[r2SCAN+rVV10] LiNdS₂ [No. 166] (remark: 4f levels left out): calculated band-gap energy = 2.01 eV
[r²SCAN] zinc sulfate (ZnSO₄) [No. 62]: calculated band-gap energy = 4.82 eV
[HSE] CuMg₄Zn₁₂Be₂AlTe₂₀ [No. 82]: calculated band-gap energy = 2.28 eV
[HSE] Y₄N₂Po₃ [No. 12]: calculated band-gap energy = 0.71 eV
[HSE] tungsten sulfoselenide (WSeS) [No. 8]: calculated band-gap energy = 1.76 eV; vs expt.: WSeS (P3m1): optical gap 1.84 eV (film, 1 layer, photoluminescence band centre)
[r2SCAN+rVV10] In2S3 [I41/amd]: calculated band-gap energy = 1.45 eV; vs expt.: band gap 2.0 eV (β)
[G0W0 with spin-orbit coupling] Bi2Ti2O7 [Ima2]: calculated band-gap energy = 3.74 eV; vs expt.: Bi2Ti2O7 (pyrochlore, Fd-3m): band gap 2.8 eV (approximate)
[HSE] Cs₂Cu₄ScReTe₄Se₄ [No. 5]: calculated band-gap energy = 0.78 eV
[r2SCAN0] Ba₃₅ZnO₃₆ [No. 8]: calculated band-gap energy = 4.90 eV
[HSE] HfTe₄ [No. 124]: calculated band-gap energy = 0.00 eV
[r2SCAN+rVV10] Ba₂CuAgAs₂ [No. 51]: calculated band-gap energy = 0.00 eV
[HSE] NaSr5GeSe5 [P2]: calculated band-gap energy = 0.45 eV
[HSE] ordered W₀.₅Mo₀.₅O₃ [No. 11]: calculated band-gap energy = 2.89 eV
[HSE] K₂Ba₆Ge₄Te₅ [No. 5]: calculated band-gap energy = 1.51 eV
[r²SCAN] Bi₄TiS₈ [No. 216]: calculated band-gap energy = 1.67 eV
[HSEsol] InGaTeO₆ [No. 163]: calculated band-gap energy = 3.64 eV
[HSE] zinc tin phosphide (ZnSnP₂) [No. 8]: calculated band-gap energy = 1.12 eV; vs expt.: ZnSnP2 (I-42d): band gap 1.66 eV
[HSE] AgGa₅Se₈ [No. 81]: calculated band-gap energy = 1.51 eV
[HSE] Pd₇Se₄ [No. 18]: calculated band-gap energy = 0.00 eV
[r²SCAN] PbSn₂O₄ [No. 135]: calculated band-gap energy = 0.43 eV
[r2SCAN+U+rVV10] Cr₄O₅F₂ [No. 15]: calculated band-gap energy = 1.84 eV
[r²SCAN] Y₄MgS₇ [No. 12]: calculated band-gap energy = 1.29 eV
[revTPSS] Pd₂Cu [No. 164]: calculated band-gap energy = 0.00 eV
[r²SCAN] Ba₃Ca₄H₁₂BrCl [No. 174]: calculated band-gap energy = 3.33 eV
[r2SCAN+rVV10] La₃Dy₃Cu₂Si₂S₁₄ [No. 143] (remark: 4f levels left out): calculated band-gap energy = 1.97 eV
[HSE] Sr₃BeO₄ [No. 167]: calculated band-gap energy = 4.88 eV
[HSE] ZrSeS [No. 216]: calculated band-gap energy = 0.82 eV; vs expt.: ZrSeS (P-3m1): band gap 1.46 eV (single crystal, n-type, approximate)
[G0W0 with spin-orbit coupling] Si₁₅As₁₆P₂S₁₅ [No. 1]: calculated band-gap energy = 0.89 eV
[r2SCAN+U] KNiVO₄ [No. 148]: calculated band-gap energy = 3.10 eV
[r²SCAN] BaInAlO₄ [No. 173]: calculated band-gap energy = 3.31 eV
[HSE] Li6UZr2N6 [P-31m]: calculated band-gap energy = 0.35 eV
[HSE] HgGaO2 [P-1]: calculated band-gap energy = 0.31 eV